Calculated properties

1. trigonal RbSc<sub>3</sub>Hf<sub>2</sub>N<sub>6</sub> (P-3m1): r²SCAN energy of formation -1.87 eV/atom
2. monoclinic ZnSn<sub>3</sub>O<sub>7</sub> (Cc): r²SCAN energy of formation -1.77 eV/atom
3. orthorhombic Ti<sub>2</sub>TaNbRe<sub>2</sub>Au<sub>2</sub> (Pmma): r²SCAN energy of formation -0.46 eV/atom
4. Mg2Si (Pnma): r²SCAN energy of formation -0.12 eV/atom; vs lab value: Mg2Si (Fm-3m): formation enthalpy = -67 kJ/mol, or -0.23 eV/atom